Simulation summary

At the r2SCANh level, chalcopyrite CdSiP2 shows a formation energy per atom of -0.3 eV per atom. As measured, it has a formation enthalpy of -108.8 kJ/mol, or -0.2819 eV/atom.
At the r²SCAN level, VRuPd2 (P4/mmm, No. 123) shows a magnetic moment of 0.0 μB per atom.
At the r2SCAN+rVV10 level, La2Os4Be4I (I4/mmm, No. 139) shows a magnetic moment of 0.0 μB per atom.
At the r²SCAN level, Ba2CuF6 (Cmce) shows a calculated VBM–CBM gap of 1.7 eV.
At the r²SCAN level, CaAuBi (R3m, No. 160) shows a mean atomic volume of 27 A^3/atom. As measured, CaAuBi (F-43m) has a volume of 26.80 Å³/atom (diffraction).
At the r²SCAN level, Ta2WSiC (Cmcm) shows a mean atomic volume of 14 A^3/atom.
At the PBE level, EuGdO2Cl (C2/m) shows a mean atomic volume of 19 A^3/atom.
According to PBE, NiGeSi2 (R-3m, No. 166) has a magnetic moment of 0.0 μB per atom.
According to r²SCAN, Ag2CuO4 (P4/m, No. 83) has a mean atomic volume of 15 A^3/atom.
According to r2SCAN+rVV10, Fe(OH)2 (Cc, No. 9) has a magnetic moment of 0.0 μB per atom.
According to r2SCAN+U, monoclinic WO2 (P21/c, No. 14) has a magnetic moment of 0.0 μB per atom.
According to HSE06, Li5CuS3 (Amm2, No. 38) has a magnetic moment of 0.0 μB per atom.
According to r²SCAN, KPtP (P213, No. 198) has a crystallographic density Dx of 6.54 g/cc, a signed distance to the hull of all other phases (positive above) of -84 meV/atom, an energy of cohesion of 4.06 eV per atom and a density of states at the Fermi energy of 0.19 per eV per atom.
According to r²SCAN, Hf6Ta2Ni2Al9 (P-6m2, No. 187) has a largest atomic magnetic moment of 0.29 Bohr magnetons, a magnetisation μ0M of 0.08 T, a modulus of the electron spin polarization P(EF) of 13 % and an E(lowest non-FM order) − E(FM) of 0.0 meV per magnetic atom.
At the HSE06 level, LuBiCl6 (P21/m, No. 11) shows a calculated VBM–CBM gap of 4.5 eV.
At the r2SCAN+U level, Li2CrO3 (C2/m, No. 12) shows a largest atomic magnetic moment of 1.67 Bohr magnetons, a magnetisation μ0M of 0.00 T and an E(lowest non-FM order) − E(FM) of -5 meV per magnetic atom.
At the r²SCAN level, LiSrAgC4 (P1, No. 1) shows a crystallographic density Dx of 3.66 g/cc, a signed distance to the hull of all other phases (positive above) of 337 meV/atom and an energy of cohesion of 5.03 eV per atom.
At the r²SCAN level, Os2Si (Fm-3m, No. 225) shows a calculated VBM–CBM gap of 0.0 eV.
At the PBE level, CsLaS2 (R-3m, No. 166) shows a mean atomic volume of 33 A^3/atom.
According to r²SCAN, LiSrCaAu (F-43m, No. 216) has a calculated VBM–CBM gap of 0.0 eV.
At the PBEsol level, RbPdF3 (Pm-3m, No. 221) shows an εs of 28.
According to r²SCAN, Hf3ZrTiZn4 (I4mm, No. 107) (NM calculation) has a rigidity modulus of 58 GPa and a Young's modulus (Y) of 150 GPa.
According to r2SCAN+rVV10, CaNi(CN)2 (P3m1) has a formation energy per atom of -0.2 eV per atom.
At the r2SCAN+D4 level, GaTeCl (Pnnm, No. 58) shows a crystallographic density Dx of 4.44 g/cc and a signed distance to the hull of all other phases (positive above) of -54 meV/atom. As measured, GaTeCl (phase not stated) has a density of 4.17 g/cm³.